Calculated properties

We ran MACE-MPA-0 (machine-learned potential) on P2SSe2 (Immm) and found that its cell volume per atom is 21.1 Å^3/atom.
We ran HSE on TaC (P-62m) and found that its cell volume per atom is 12.0 Å^3/atom. Experiment gives TaC (Fm-3m) a volume of 11.04 Å³/atom (diffraction).